DFT results

When TaW3Se7Te (P3m1, No. 156) is calculated with rVV10 (remark: without LO-TO splitting), the maximum zone-center phonon frequency (no LO-TO splitting) is 280 1/cm.

We ran DFT (r2SCAN) on Nb2Pd3 (Immm, No. 71) and found that its atomic volume is 16 Å³ per atom.

When CaB2HfO6 (R-3c, No. 167) ((0001) plane strained biaxially by -3.6%) is calculated with DFT (PBEsol), the static dielectric constant is 12.

When NbO (Pm-3m, No. 221) (under uniaxial strain of -0.5% in the [111] direction) is calculated with DFT (r2SCAN), the atomic volume is 12 Å³ per atom. In experiments on unstrained NbO (Pm-3m), the volume is 12.44 Å³/atom (diffraction).

When SrBiAs (Cmcm, No. 63) is calculated with PET-OMat-S (machine-learned potential), the atomic volume is 31 Å³ per atom.

We ran DFT (LDA) on ZnPbP2 (I-42d, No. 122) (+3% biaxial strain in (001), no Poisson relaxation) and found that its calculated E_gap is 0.0 eV.

We ran r²SCAN+SOC on Ba6BiSb2Br3 (C2/m, No. 12) (remark: doubtful) and found that its CBM effective mass is 0.42 mₑ.

We ran DFT (LDA) on Na2SrSbF (P4/mmm, No. 123) and found that its lowest optical phonon frequency at Γ (imaginary shown as negative) is 78.61 1/cm.

When MgCd3S4 (P3m1, No. 156) (under uniaxial strain of -1.5% in the [0001] direction) is calculated with DFT (PBEsol), the lowest optical phonon frequency at Γ (imaginary shown as negative) is 34.70 1/cm, the ⟨ε∞⟩ is 5.615, the long-wavelength index of refraction (isotropic average) is 2.370 and the linear birefringence (e-ray index minus o-ray index) is -0.013.

When antiperovskite Ca3SnO (Pm-3m, No. 221) ((110) plane strained biaxially by +2.25%) is calculated with r²SCAN0, the atomic volume is 23 Å³ per atom. Experimentally, unstrained Ca3SnO (Pm-3m) has a volume of 22.59 Å³/atom (diffraction).

When Co2B (I4/mcm, No. 140) is calculated with TM, the atomic volume is 8 Å³ per atom. As measured, it has a volume of 8.85 Å³/atom (diffraction).

When CdLa3O (Pm-3m, No. 221) (under uniaxial strain of +2% in the [110] direction) is calculated with HSE12s (remark: without LO-TO splitting), the maximum zone-center phonon frequency (no LO-TO splitting) is 338 1/cm.

We ran DFT (PBEsol) on IrNiSi2 (Pmc21) and found that its N(E) within ~0.2 eV of EF is 0.340 states/eV per atom, its GH is 78.51 GPa, its modulus of elasticity (Hill average) is 208.8 GPa, its ν (Hill average) is 0.330, its polycrystalline longitudinal sound velocity is 5.611 km/s and its isotropic aggregate VS is 2.828 km/s.

We ran SOGGA on BiTeF (P6_3mc, No. 186) and found that its static dielectric constant is 30.

We ran DFT (PBEsol) on CaPdO3 (P6_322, No. 182) (remark: doubtful) and found that its CBM effective mass is 2.07 mₑ.

When Ni2CuIn (Pmmm, No. 47) is calculated with SCAN, the enthalpy of formation is 0.0 eV/atom.

We ran vdW-DF2 on BaSrGe (F-43m) (on the lattice of BaSrSi) (remark: doubtful: the gap is so narrow that the bands may be crossed or inverted) and found that its calculated E_gap is 0.1 eV.

We ran hybrid DFT (HSE06) on Cu3Sn (P6_3/mmc, No. 194) ((0001) plane strained biaxially by +1%) and found that its lowest optical phonon frequency at Γ (imaginary shown as negative) is 83.12 1/cm.

We ran HSE06+D3 on Ca2Al2Se5 (P-3m1, No. 164) and found that its calculated direct band gap is 1.707 eV.

We ran hybrid DFT (HSE06) on SnGe (P-6m2, No. 187) (under uniaxial strain of -2% in the [0001] direction) and found that its N(E) within ~0.2 eV of EF is 0.019 states/eV per atom.

When Nb2VC3 (P4/mmm, No. 123) is calculated with r²SCAN+SOC, the enthalpy of formation is -0.6 eV/atom.

When InBi (F-43m, No. 216) is calculated with LAK, the N(E) within ~0.4 eV of EF is 0.080 states/eV per atom.

We ran DFT (PBEsol) on SrCa5Se6 (C2/m, No. 12) and found that its incompressibility is 51 GPa.

When Cu2AlGaTe4 (I-4) is calculated with DFT (PBEsol) (remark: doubtful), the static dielectric constant is 14.